Computed values

Task: estimate the RPBE result for NiV₂ (space group Fm3̄m) (remark: doubtful: it includes the strain energy of another functional's geometry).
Answer: formation energy 0.47 eV per atom

Task: estimate the DFT (r2SCAN) result for GaLaPd₂Sb (space group P4/nmm) (superlattice, 1/1 stacking).
Answer: mean density of states in a window of roughly ±0.4 eV centred on EF 0.463 states/eV per atom

Task: estimate the r2SCAN+D3(BJ) result for a 2D slab of GaInS₂ (two monolayers in the same orientation, sulfur above sulfur) (remark: doubtful).
Answer: conduction band minimum below the vacuum level 4.79 eV

Task: estimate the r2SCAN+rVV10 result for a 2D slab of zirconium disulfide (untwisted bilayer, S over a subsurface S site of the other layer).
Answer: conduction band minimum below the vacuum level 5.39 eV

Task: estimate the PET-MAD-S 1.6 (machine-learned potential) result for BCHfTi (space group Pmc2₁) (superlattice, 1/1 stacking).
Answer: formation energy -0.72 eV per atom

Q: What does vdW-DF-cx give for AuBiPCl (space group R3m) (remark: doubtful: it includes the strain energy of another functional's geometry)?
A: The formation energy is -0.03 eV per atom.

Task: estimate the rigid-ion Morse (force field) result for cubic barium titanate (space group Pm3̄m).
Answer: average volume per atom 12.8 A^3/atom
In the lab, it shows a volume of 12.86 Å³/atom (diffraction).

Q: What does PET-OMat-S (machine-learned potential) give for Fe₆NiPt (space group P4/mmm) (superlattice, 1/1 stacking) (remark: doubtful: it relaxed to a cell whose proportions differ from the given one's by over 8%)?
A: The elastic stiffness coefficient c44 is 95.95 GPa, the Hill-averaged Poisson ratio is 0.338, the longitudinal wave velocity of the polycrystalline aggregate is 4.488 km/s, the polycrystalline shear wave velocity is 2.219 km/s and the Debye temperature ΘD from the average sound velocity is 321.6 K.

Task: estimate the PBE+D3(BJ) result for WMoS2Se2 (space group P3m1).
Answer: electron band mass 0.52 m_0

Q: What does hybrid DFT (HSE06) give for a 2D slab of MoSSe (bilayer, parallel stacking, Se over Mo)?
A: The calculated minimum direct band gap is 1.425 eV.

Task: estimate the DFT (PBEsol) result for Gd₂LaO₆Y (space group P3m1) (superlattice, 2/2 stacking).
Answer: magnetic moment 1.40 Bohr magnetons per atom

Q: What does DFT (r2SCAN) give for CsLuS₂ (space group R3̄m)?
A: The average volume per atom is 27.9 A^3/atom.

Q: What does r2SCAN+D3(BJ) give for a 2D slab of GaInSe₂ (double layer, interlayer rotation 180°, Se at the Ga top site) (remark: doubtful)?
A: The conduction band minimum below the vacuum level is 4.21 eV.

Task: estimate the DFT (PBE) result for BiK₂La₂Sb (space group Pmm2) (superlattice, 2/2 stacking).
Answer: formation energy -0.46 eV per atom

Task: estimate the DFT (PBE) result for IrNi3 (space group R-3m).
Answer: calculated bandgap energy 0.00 eV

Q: What does DFT (r2SCAN) give for PdNiSe4 (space group P2/m) (remark: doubtful: it includes the strain energy of another functional's geometry)?
A: The formation energy is -0.29 eV per atom.

Task: estimate the HSE03 result for a 2D slab of Sc₂SeTe₂ (bilayer, parallel stacking, Te over Sc) (remark: doubtful).
Answer: ionization potential (IP) 5.59 eV

Q: What does DFT (PBEsol) give for Al₂Ge₂Y (space group P3̄m1)?
A: The cell length a is 4.237 angstrom, the unit-cell parameter c is 6.538 angstrom, the theoretical density is 4.707 g/cm3, the average nearest-neighbor distance is 2.615 angstrom and the average distance from Ge to its 4 nearest neighbors is 2.533 angstrom.
When it is measured, a = 4.205, c = 6.699 Å (diffraction).

Q: What does DFT (PBEsol) give for As₄CGe₂O₂Si (space group P1) (superlattice, 2/2 stacking)?
A: The average volume per atom is 18.4 A^3/atom.

Q: What does DFT (PBE) give for copper?
A: The mean density of states in a window of roughly ±0.4 eV centred on EF is 0.303 states/eV per atom, the Drude plasma energy ħω_p averaged over directions is 8.930 eV and the directionally averaged resistivity–mean free path product is 6.776 10⁻¹⁶ Ω m².
Experimentally, it has a plasma energy of 9.3 eV (optical constants).

Q: What does DFT (PBEsol) give for CGePb₄Sn₂ (space group P4̄m2) (superlattice, 1/1 stacking)?
A: The average volume per atom is 31.0 A^3/atom.

Task: estimate the LDA (VWN) result for LiSc (space group P4/nmm) (superlattice, 2/2 stacking).
Answer: mean density of states in a window of roughly ±0.4 eV centred on EF 1.345 states/eV per atom

Q: What does DFT (LDA) give for BrIIn₂ (space group Amm2) (superlattice, 1/1 stacking)?
A: The electron band mass is 0.22 m_0.

Q: What does r2SCAN+rVV10 give for Ta2N (space group R-3m)?
A: The mean density of states in a window of roughly ±0.4 eV centred on EF is 0.526 states/eV per atom.